First-principles data

- tetragonal NbCrN (space group P4/nmm, No. 129): optB88-vdW density of states within about 0.2 eV of the Fermi level 0.390 states/eV per atom
- tetragonal Zr2N (space group I41/amd, No. 141): BEEF-vdW computed band gap 0.0 eV
- (010) orthorhombic Mg3RhGa2 surface (space group Immm, No. 71), 8.8-Å-thick slab: BEEF-vdW (remark: doubtful: it includes the strain energy of another functional's geometry) surface energy 0.9 J/m2
- (110) orthorhombic BaCuMnSe3 surface (space group Cmcm, No. 63), 3.8-Å-thick slab: r2SCAN+rVV10 electron affinity 4.4 eV
- Sc2TaNbPd12 (space group I4/mmm): MS1 (remark: doubtful: it includes the strain energy of another functional's geometry) energy of mixing from ScNbPd6 and ScTaPd6 in the P4/mmm structure -0.739 meV/atom
- Y3Pt2Ni (space group P21/m), (001) surface, 10.5 Å film: DFT (r2SCAN) density of states within about 0.2 eV of the Fermi level 0.680 states/eV per atom
- (101) tetragonal Hf4IrAs surface (space group P4/mcc, No. 124), 8.4-Å-thick slab: DFT-PBEsol surface energy 2.0 J/m2
- tetragonal WAgCu (space group I4mm, No. 107): hybrid DFT (HSE06) density of states within about 0.2 eV of the Fermi level 0.470 states/eV per atom, mean Fermi velocity 5.862 10⁵ m/s
- (110) cubic Rb2SiF6 surface (space group Fm-3m, No. 225), 11.9-Å-thick slab: PBEsol+D3(BJ) electron affinity 1.3 eV
- monoclinic InTaO4 (space group C2/m, No. 12): LAK (remark: doubtful: it includes the strain energy of another functional's geometry) energy of formation -2.7 eV/atom
- rhombohedral KB2SbO6 (space group R-3, No. 148), P_Sb defect, substitution level 1/4: HISS computed widest gap near the Fermi level 6.870 eV, computed gap between filled and empty levels 6.870 eV
- orthorhombic Ba2Sr2TiCoO8 (space group Amm2, No. 38): DFT-PBEsol density 5.966 g/cm³, mean distance to the nearest neighbour 2.117 Å, lattice constant a 5.449 Å, lattice constant b 5.452 Å, lattice constant c 12.83 Å, mean distance from Sr to its 9 nearest neighbours 2.673 Å
- trigonal Zr2S (space group P-3m1, No. 164), Cl_S defect, substitution level 1/9: DFT-PBEsol density of states within about 0.4 eV of the Fermi level 0.552 states/eV per atom
- rhombohedral Rb5CuBi2 (space group R-3m, No. 166): r2SCAN0 computed band gap 1.6 eV
- cubic Pb2FeNbO6 (space group Fm-3m, No. 225): MGGAC computed band gap 1.4 eV; vs experimental value: PbFe0.5Nb0.5O3 (perovskite, Cm): band gap 2.55 eV (powder, UV-Vis spectroscopy)
- trigonal Ga3AlP3Sb (space group P3m1, No. 156), Ni_Al defect (next to 3 P and 1 Sb), substitution level 1/6: PET-OMat-S+D3(BJ) (machine-learned potential) substitution energy 1.5 eV
- Li2MgGeS4 (space group I-4), neutral S-on-Ge antisite, 32-atom cell, from the pure elements: MACE-MPA-0 (machine-learned potential) defect formation energy 3.7 eV
- CdFe2O4 (space group I41/amd), neutral Fe vacancy, 28-atom cell: BLYP (remark: doubtful) net spin moment of the cell 0.341 μB, largest spin moment on one atom 3.843 μB
- Cr (space group Pm-3n), Ru substituting for Cr (12-fold site), 1 in 32: DFT (r2SCAN) substitution energy 0.0 eV
- Ag2SbAsSe2 (space group Pmn21): WC (remark: doubtful: it includes the strain energy of another functional's geometry) energy of formation 0.0 eV/atom
- monoclinic TeAsI (space group P21/m, No. 11), atomically thin sheet, 2-layer-thick film: DFT (LDA) ionization energy 5.5 eV
- orthorhombic CdPdPt2O6 (space group Cmmm, No. 65): hybrid DFT (HSE06) computed widest gap near the Fermi level 2.024 eV, computed gap between filled and empty levels 2.024 eV
- (110) orthorhombic SrAuAg surface (space group Pnma, No. 62), 7.9-Å-thick slab: DFT-PBEsol work function 3.4 eV
- MnCoO4 (space group C2/m), sheet, 3 layers: MGGAC largest spin moment on one atom 2.901 μB